Calculated properties

At the DFT-HSE06 level, the (110) cubic ZnS surface (9.5-Å-thick slab) shows an electron affinity of 3.07 eV. Experiment gives it an electron affinity of 3.8 eV ((110) face, photoemission ionisation energy minus band gap).
At the SevenNet-0 (machine-learned potential) level, In₅Al₃O₁₂ (P1) shows a vt (polycrystal) of 3.239 km/s and a Debye characteristic temperature from elastic data of 486.0 K.
According to DFT-PBEsol, Hf4AgZnAl4Ga2 (P-1) has a ρ of 9.348 g/cm³, a mean nearest-neighbour distance of 2.738 Å, a cell parameter a of 5.187 Å, a b-axis length of 5.204 Å, a lattice parameter c of 9.056 Å and a mean bond length at the Al site for 6-fold coordination of 2.616 Å.
At the HSE06@PBE level, Na₆O₂BrCl (Fm-3m) shows a calculated largest eigenvalue gap in the neighborhood of the Fermi level of 3.684 eV and a calculated energy gap between occupied and unoccupied states of 3.684 eV.
According to DFT-PBEsol, anatase-type ZrO₂ has a cell parameter a of 4.000 Å, a lattice parameter c of 10.65 Å, a ρ of 4.805 g/cm³, a mean nearest-neighbour distance of 2.066 Å and a min. internuclear distance of 2.066 Å. Experiment gives ZrO2 (monoclinic, P21/c) a density of 5.65 g/cm³.
According to DFT-r2SCAN, a neutral P monovacancy (site 4 of 4) in SnCu₄P₁₀ (R3m) (simulation box of 30 atoms) has an avg. 1NN radial relaxation around the defect (+ outward, − inward) of -0.030 Å and a maximum atomic displacement in the host lattice of 0.426 Å.
According to DFT-PBE, the (100) NbHf₅N₆ surface (C2/m) (14.2-Å-thick slab) has a D(E) averaged from about 0.2 eV below to about 0.2 eV above EF of 0.475 states/eV per atom.
At the rSCAN level, PbSiGeC (I2₁2₁2₁) (remark: doubtful: it includes the strain energy of another functional's geometry) shows a formation energy of 0.57 eV per atom.
According to PBE0@PBE, ZrHfO₄ (P2₁) has a calculated smallest valence-to-conduction band gap at the same k-point of 6.448 eV.
At the rev-vdW-DF2 level, a freestanding sheet of BN (Fmm2) (5-layer slab) shows a hole conductivity effective mass (directional harmonic mean) of 0.928 m_0.
According to PET-OMat-S (machine-learned potential), the (101) Al₅Cu₄Fe surface (P4/mmm) (11.5-Å-thick slab) has a surface energy of 1.57 J/m2.
According to r2SCAN+rVV10, a freestanding sheet of TiHfSe₂Te₂ (Pm) (number of layers: 1) (remark: doubtful) has a workfunction of 5.00 eV.
At the r2SCAN+rVV10 level, the (100) Ca₄P₂O surface (I4/mmm) (11.3-Å-thick slab) shows a calculated smallest valence-to-conduction band gap at the same k-point of 0.342 eV.
At the DFT-PBE level, Al-site Pb in AlInP₂ (P3m1) (on 1 of 9 sublattice sites) shows a cell parameter a of 4.083 Å, a lattice parameter c of 6.683 Å, an avg. dopant–NN distance (4 neighbors) of 2.736 Å and a relative variation of the volume per atom of 2.447 %.
At the DFT-PBE level, a neutral vanadium monovacancy in VZnLi₂O₄ (P-6m2) (simulation box of 32 atoms) (remark: doubtful) shows a D(E) averaged from about 0.4 eV below to about 0.4 eV above EF of 0.215 states/eV per atom and a spin polarization near the Fermi level of 6.79 %.
At the PET-OMat-S (machine-learned potential) level, a neutral Cu monovacancy in Cu₂Mg₃As₂Te (P4/mmm) (relative to the pure elements, supercell of 32 atoms) shows a ΔEf of -0.21 eV.
According to DFT-PBEsol, a (11-20)-oriented film of CuAl (≈8 Å thick, Al → Co substitution at the outermost Al sites) has a workfunction of 4.73 eV.
According to revPBE, the (111) AgAl₃ surface (Pm-3m) (9.3-Å-thick slab) has a D(E) averaged from about 0.2 eV below to about 0.2 eV above EF of 0.365 states/eV per atom.
At the DFT-PBEsol level, a freestanding sheet of TaSe₂ shows a workfunction of 4.71 eV.
According to DFT-PBE, the (110) AlScN₂ surface (P4/mmm) (4.3-Å-thick slab) has a surface energy of 1.04 J/m2.
At the DFT-PBEsol level, Sn₃Ge₃SeS₂Te₃ (Cm) shows a cell parameter a of 7.159 Å, a b-axis length of 12.41 Å, a lattice parameter c of 7.307 Å, a ρ of 5.958 g/cm³, a mean nearest-neighbour distance of 2.795 Å and a β (conventional cell) of 109.1 °.
At the DFT (LDA) level, the (010) facet of rammelsbergite (NiAs₂) (Pnnm) (5.8-Å-thick slab) (remark: doubtful: it includes the strain energy of another functional's geometry) shows a surface energy of 1.34 J/m2.
According to RPBE, ZnTi₄SiC₂ (P-6m2) has a D(E) averaged from about 0.4 eV below to about 0.4 eV above EF of 0.502 states/eV per atom.
According to PBE+D3(BJ), SnZrS₂Se₂ (P2/m) has an average interlayer spacing of 5.872 Å.
At the DFT-PBEsol level, a freestanding sheet of Bi₃SbS₂Te₄ shows a mean nearest-neighbour distance of 2.919 Å, a thickness d from the bottommost to the topmost atom of 7.384 Å, a cell parameter a of 4.187 Å, a b-axis length of 7.267 Å and a mean bond length at the S site for 3-fold coordination of 2.844 Å.
At the PET-OMat-S (machine-learned potential) level, the (110) Ni₂Co₃Ru surface (Pmmm) (8.1-Å-thick slab) shows a surface energy of 2.05 J/m2.
According to r2SCAN+SOC, the (10-10) NbZr₂C₂N surface (P-3m1) (5.6-Å-thick slab) has a calculated electronic band gap of 0.00 eV.
At the DFT-PBE level, a neutral Si vacancy (site 1 of 3) in HfSi3O8 (P2) (24-atom cell) shows an avg. 1NN radial relaxation around the defect (+ outward, − inward) of 0.155 Å and a maximum atomic displacement in the host lattice of 0.335 Å.
At the WC level, the (110) TlCsClI surface (P4mm) (6.8-Å-thick slab) shows an IP of 5.01 eV.
According to rVV10, SnGeSSe (Pm) has a cell parameter a of 4.527 Å, a b-axis length of 3.993 Å, a lattice parameter c of 22.71 Å, a ρ of 4.893 g/cm³, a mean nearest-neighbour distance of 2.591 Å and a β (conventional cell) of 90.23 °.
At the DFT-PBEsol level, ZnHgSe₂ (P3m1) shows a cell parameter a of 4.144 Å and a lattice parameter c of 20.62 Å.
According to DFT-PBEsol, Zn₂NiCuS₈ (P-1) has a formation energy of -0.34 eV per atom.